Simulation summary

ordered Si0.5Sn0.5 in No. 187 by LDA → volume 25.8 Å³/atom
TaNbC2 in P4/mmm by PET-MAD-S 1.6 (machine-learned potential) → volume 11.2 Å³/atom
Ag3Rh in No. 221 by PBE → volume 16.8 Å³/atom
hcp zinc in No. 194, -1.2% biaxial strain in the (0001) plane by PBEsol+D3(BJ) → volume 13.2 Å³/atom; vs measured: unstrained Zn (P63/mmc): volume 15.21 Å³/atom (diffraction)
Ga4Sr in No. 139 by r2SCAN+D3(BJ) → volume 20.6 Å³/atom; vs measured: volume 21.19 Å³/atom (diffraction)
c-boron phosphide, +1.5% biaxial strain in the (110) plane by PBEsol → volume 11.9 Å³/atom; vs measured: unstrained BP (F-43m): volume 11.77 Å³/atom (diffraction)
CaP2Zn2 in No. 164 by PET-OMat-S (machine-learned potential) → volume 19.4 Å³/atom; vs measured: volume 19.31 Å³/atom (diffraction)
wurtzite aluminum nitride, +1% biaxial strain in the (0001) plane by PBEsol → volume 10.6 Å³/atom; vs measured: unstrained AlN (P63mc): volume 10.43 Å³/atom (diffraction)
ScBr3 in Pm-3m by MS2 → volume 36.8 Å³/atom
B2 AgCd by PBEsol → volume 18.1 Å³/atom; vs measured: volume 18.46 Å³/atom (diffraction)
TaSiC2 in P-6m2 by PBEsol → volume 11.7 Å³/atom
CaF6Sn in No. 225 by vdW-DF-C09 → volume 18.7 Å³/atom
strontium in No. 225 by PBE → volume 54.9 Å³/atom; vs measured: volume 56.32 Å³/atom (diffraction)
3C-silver by revPBE → volume 18.2 Å³/atom; vs measured: volume 17.06 Å³/atom (diffraction)
germania in No. 141 by PBEsol → volume 10.5 Å³/atom; vs measured: GeO2 (P42/mnm): volume 9.20 Å³/atom (diffraction)
rock-salt barium oxide, at 1.5 GPa by LDA → volume 20.0 Å³/atom